Computed values

formula; symmetry; case; functional; remark; result; measured
La4Rh4InPb; #12; on the lattice of La4Rh4InGa; DFT (PBEsol); -; density of states within about 0.2 eV of the Fermi level 0.810 states/eV per atom; -
ceria (CeO2); #225; -; rVV10+U; -; "shear modulus (Hill average) 74.57 GPa; Young's modulus (Hill average) 196.9 GPa; elastic constant C11 344.8 GPa; elastic constant C12 101.1 GPa; elastic constant C44 53.07 GPa"; shear modulus = 82.7 GPa (cubic fluorite, ceramic, ultrasonic shear sound speed and XRD density), Young's modulus = 249 GPa (fluorite, polycrystal, 298 K), C11 = 403 GPa (fluorite, single crystal, 298 K), C12 = 105 GPa (Brillouin scattering), C44 = 60 GPa (fluorite, single crystal, 298 K)
Sr2Ni3O5; #65; -; PET-OMat-S (machine-learned potential); -; "shear modulus (Hill average) 51.29 GPa; Young's modulus (Hill average) 128.6 GPa; Poisson's ratio (Hill average) 0.253; longitudinal speed of sound in a polycrystal 5.399 km/s; transverse speed of sound in a polycrystal 3.103 km/s; elastic Debye temperature 431.5 K"; -
Hf4Ni; #72; -; DFT (PBEsol); -; theoretical band gap 0.00 eV; -
CeY3Rh4P4; #5; +1% biaxial strain in the (001) plane; r2SCAN meta-GGA; -; "longest distance from Rh to its first shell of neighbours 2.375 Å; strain normal to the (001) plane -1.082 %"; -
WAu3; #59; -; TPSS; doubtful: it includes the strain energy of another functional's geometry; formation energy 0.50 eV/atom; -
Ca2Ag2MnNi7; #6; -; HSE06 hybrid DFT; -; "density of states within about 0.4 eV of the Fermi level 0.273 states/eV per atom; spin polarisation near the Fermi level -14.39 %; largest spin moment on one atom 4.204 μB"; -
MgSc2TiO; P4/mmm; -; DFT (PBEsol); -; density of states within about 0.2 eV of the Fermi level 0.696 states/eV per atom; -
BaCdAsF; #129; -1.5% uniaxial strain along [001]; DFT-LDA; -; volume 21.7 Å³/atom; -
AuAg4; #71; -; r2SCAN meta-GGA; -; "lattice constant a 2.909 Å; lattice constant b 4.105 Å; lattice constant c 14.50 Å; density 12.05 g/cm³; mean distance to the nearest neighbour 2.891 Å"; -
Nb3Mo5; #123; -; HSE06 hybrid DFT; -; lowest optical phonon at the zone centre (negative if imaginary) 72.46 cm⁻¹; -
Y2Pt6B; #225; -; HSE06 hybrid DFT; -; theoretical band gap 0.00 eV; -